Computed values

Calculations on Al6Mo7B28 [P6/m, No. 175] with r2SCAN yield a volume of 8.7 Å³ per atom. With r2SCAN, we obtain for W6BaN9 [P-62m, No. 189] a volume of 12.9 Å³ per atom. With r2SCAN, we obtain for Bi3TeO9B [P63, No. 173] a volume of 14.1 Å³ per atom. Measurements on it find a volume of 13.97 Å³/atom (293 K, diffraction). With r2SCANh, we obtain for Hf22UMgO24N16 [Pm, No. 6] a volume of 13.9 Å³ per atom. Calculations on Sc7Pb2N6 [P-6m2, No. 187] with r2SCAN+rVV10 yield a volume of 14.1 Å³ per atom. With r2SCAN, we obtain for Mo2WCr2O12 [Pbcn, No. 60] a volume of 16.0 Å³ per atom. Calculations on SrFe3P3O12 [Imma, No. 74] with r2SCAN+U yield a volume of 12.2 Å³ per atom. Measurements on SrFe3P3O12 (Imma) find a volume of 12.06 Å³/atom (diffraction). Calculations on ordered KMg0.75Zn0.25P [P-42m, No. 111] with HSE06 yield a volume of 24.4 Å³ per atom.